1. PbSnS2 (R-3m): r²SCAN+rVV10 incompressibility 60 GPa
2. monoclinic SrLaAlTcO₆ (P2/m, no. 10): r²SCAN cell volume per atom 11.7 Å3/atom
3. monoclinic calcium cobalt palladium silicide Ca₆CoPd₈Si₃ (C2/m, no. 12), double counting: fixed, bands: pbesol, kelvin: 600: PBEsol+DMFT at 600 K with a fixed double counting DMFT magnetic-ion character of the band-edge states (lesser of the two edge values, 0 if there is no gap or a broad band defines it) 0.00 %
4. orthorhombic silver tungsten oxide Ag₄WO₅ (Cmcm, no. 63): HSE E_form -0.82 eV per atom
5. monoclinic nickel gallium antimonide Ni₃Ga₂Sb₄ (C2/m, no. 12): r²SCAN+rVV10 E_form -0.24 eV per atom
6. (0 0 1)-oriented orthorhombic nickel ruthenium tantalum telluride NiRuTaTe₂ surface (Pnma, no. 62), no spin: r²SCAN+rVV10 vacuum work function 4.26 eV
7. orthorhombic Ta₆GeBi (Pmma, no. 51): r²SCAN D_calc 14.55 g cm⁻³, E_compound − E_competing phases 201 meV/atom, E_coh per atom 6.70 eV per atom, DOS at the Fermi level 0.68 per eV per atom
8. Ti2VGa (P-6m2): r²SCAN magnetic moment 0.00 μB/atom
9. (1 1 2̄)-oriented monoclinic manganese titanium technetium oxide Mn₂TiTcO₆ surface (Pc, no. 7): r²SCAN+U γ_surf 1.43 J m-2
10. tetragonal vanadium oxide V₃O₄ (I4₁md, no. 109), transition: Néel: HSE06 fit to orders, Monte Carlo Néel temperature TN from a fit to HSE06 energies of magnetic orderings 369 K
11. monoclinic calcium cobalt iron nitride Ca₂CoFe₂N₃ (C2/m, no. 12): r²SCAN cell volume per atom 14.8 Å3/atom
12. rhombohedral GaAlBN₃ (R3m, no. 160): r²SCAN cell volume per atom 9.3 Å3/atom
13. monoclinic intermetallic Sc₂Re (C2/m, no. 12): r²SCAN D_calc 7.71 g cm⁻³, E_compound − E_competing phases 29 meV/atom, E_coh per atom 5.36 eV per atom, DOS at the Fermi level 0.52 per eV per atom
14. Cs2Se2O7 (C2/c): r²SCAN magnetic moment 0.00 μB/atom
15. (0 1 1)-oriented Ag₂NiCrF₇ weberite surface: r²SCAN+U (remark: may be polar) γ_surf 0.81 J m-2
16. triclinic iron niobium oxide FeNb₅O₁₄ (P1̄, no. 2): HSE calculated smallest direct band-gap energy Eg,dir 3.70 eV, D_calc 4.64 g cm⁻³, E_compound − E_competing phases 41 meV/atom
17. beta-niobium subnitride (P3̄1m, no. 162): r²SCAN magnetic moment 0.00 μB/atom
18. Sc2MoFe3 (P63/mmc): r²SCAN rigidity modulus 45 GPa, Young's modulus E 119 GPa
19. PdTiO2 (Pmma): r²SCAN+U (remark: the magnetic order is undecided) largest atomic magnetic moment 0.25 μ_B, magnetization 0.04 T, Fermi-level spin polarization magnitude 42 %, min(E_non-FM) − EFM 0.0 meV per magnetic atom
20. orthorhombic rhenium manganese germanide ReMnGe₂ (Pmn2₁, no. 31): r²SCAN largest atomic magnetic moment 3.43 μ_B, magnetization 0.00 T, Fermi-level spin polarization magnitude 0.00 %, min(E_non-FM) − EFM -30 meV per magnetic atom
21. tetragonal aluminum monophosphide (AlP) (P4₂/mnm, no. 136): r²SCAN+rVV10 magnetic moment 0.00 μB/atom
22. orthorhombic magnesium boride Mg₅B₂ (Pmmm, no. 47): r²SCAN cell volume per atom 16.7 Å3/atom
23. orthorhombic Ba₂SrCa₂(BO₃)₃Cl (C222₁, no. 20): r²SCAN magnetic moment 0.00 μB/atom
24. orthorhombic intermetallic Co₃In (Cmcm, no. 63): r²SCAN D_calc 8.16 g cm⁻³, E_compound − E_competing phases 100 meV/atom, E_coh per atom 4.05 eV per atom, DOS at the Fermi level 0.69 per eV per atom
25. monoclinic lutetium nickelate: r²SCAN+U magnetic moment 0.20 μB/atom
26. triclinic Co₂MnSiO₆ (P1̄, no. 2): r²SCAN+U magnetic moment 0.40 μB/atom
27. SrCl2 (P42/mnm): r²SCAN cell volume per atom 33.6 Å3/atom; vs experiment: SrCl2 (Fm-3m): volume 28.23 Å³/atom (diffraction)
28. SbAsTe2Se (C2/m): r²SCAN ion-clamped dielectric constant (r²SCAN) 22.87
29. triclinic indium tungsten oxide In₂WO₃ (P1̄, no. 2): r²SCAN E_form -1.53 eV per atom
30. (1 0 0)-oriented tetragonal manganese rhodium aluminum germanide Mn₄Rh₂AlGe surface (I4mm, no. 107): r²SCAN γ_surf 1.44 J m-2
31. orthorhombic calcium copper oxide CaCuO₂ (Cmmm, no. 65): r²SCAN+U+rVV10 largest atomic magnetic moment 0.58 μ_B, magnetization 0.00 T, min(E_non-FM) − EFM -125 meV per magnetic atom; vs experiment: CaCuO2 (P4/mmm): ordered moment 0.51 μB (for Cu)
32. tetragonal intermetallic Co₃NiPt₄ (P4/mmm, no. 123): r²SCAN E_form -0.14 eV per atom